First-principles data

tetragonal FeCeSi (#129), +0.75% biaxial strain in the (001) plane
functional: PBEsol
density of states within about 0.2 eV of the Fermi level: 1.718 states/eV per atom
spin polarisation near the Fermi level: 32.06 %
largest spin moment on one atom: 0.201 μB
energy relative to the unstrained cell: 1.504 meV/atom
mean in-plane stress, positive in tension: 1.842 GPa

L11 PtCo (R-3m)
functional: PBEsol
net moment: 1.07 μB per atom
measured: PtCo (P4/mmm): net moment 1.2 μB/atom